| compound | symmetry | method | average volume per atom [Å³/atom] | experiment |
|---|---|---|---|---|
| LaCeBr6 | P-6 | r2SCAN+U | 31.6 | - |
| Fe7ZnAl4 | P-3m1 | r²SCAN | 12.5 | - |
| As4 Ni3 Pd1 Ti1 Zr2 | Pm | r²SCAN | 16.0 | - |
| B3 Ca4 O10 Pr1 | Cm | r²SCAN | 12.8 | volume 13.05 Å³/atom (296 K, diffraction) |
| magnesium palladium telluride (Mg2Pd5Te) | Pbam | r²SCAN | 16.2 | - |
| nickel indium silicide (Ni4InSi) | Pmc21 | r²SCAN | 12.2 | - |
| C30H48O | P1 | r2SCAN+rVV10 | 7.4 | - |
| Y2NiPtC | P4/mmm | r²SCAN | 17.7 | - |
| N2 S2 Sn1 | C2/m | r2SCAN+rVV10 | 22.0 | - |
| intermetallic Zr3Zn2Al3 | Cmcm | r²SCAN | 18.1 | - |
| sodium plutonium oxide (NaPu4O12) | C2/m | r²SCAN | 16.1 | - |
| KCaAs | P4/nmm | r2SCAN+rVV10 | 32.8 | - |
| titanium niobium tin nitride (TiNbSnN) | P-6m2 | r²SCAN | 15.0 | - |
| sodium calcium lanthanum fluoride (Na2CaLaF8) | Pmmm | r²SCAN | 14.1 | - |
| barium lead phosphide (BaPb2P2) | R-3m | r2SCAN+rVV10 | 29.9 | - |
| barium lead oxide (Ba2PbO3) | P-1 | r²SCAN | 22.4 | - |
| C8H7IO4 | Fdd2 | r2SCAN+rVV10 | 11.2 | - |
| calcium germanide (Ca2Ge3) | Cmcm | r²SCAN | 24.1 | - |
| cesium radium zinc fluoride (Cs2RaZn3F12) | R-3m | r²SCAN | 16.6 | - |
| potassium silver zirconium selenide (KAgZrSe3) | Cmcm | r2SCAN+rVV10 | 25.0 | - |
| copper iron palladium oxide (Cu2Fe3PdO8) | R-3m | r2SCAN+U | 10.8 | - |
| rubidium indium bromide (RbIn4Br5) | I4/m | r2SCAN+rVV10 | 36.1 | - |
| cesium lithium erbium iodide (CsLi2ErI6) | R-3 | r2SCAN+rVV10 | 43.5 | - |
| intermetallic CuBi2 | C2/m | r2SCAN+rVV10 | 24.6 | - |
| CsCrF6 | R-3m | r2SCAN+U | 17.5 | - |
| intermetallic Ni2Pt8Au | C2/m | r²SCAN | 14.8 | - |
| thallium samarium tungsten oxide (TlSmW2O8) | C2/c | r²SCAN | 13.7 | volume 13.82 Å³/atom (diffraction) |
| thallium indium tin bromide (Tl2InSnBr5) | Cmc21 | r2SCAN+rVV10 | 35.3 | - |
| rubidium samarium yttrium sulfide (Rb3SmY2S6) | C2/m | r2SCAN+rVV10 | 27.4 | - |
| Sr2AcReO6 | P-1 | r²SCAN | 15.5 | - |
| potassium manganese indium fluoride (KMnInF6) | P-31c | r2SCAN+U | 17.0 | - |
| cesium sodium palladium antimonide (CsNaPdSb2) | Cmcm | r2SCAN+rVV10 | 31.4 | - |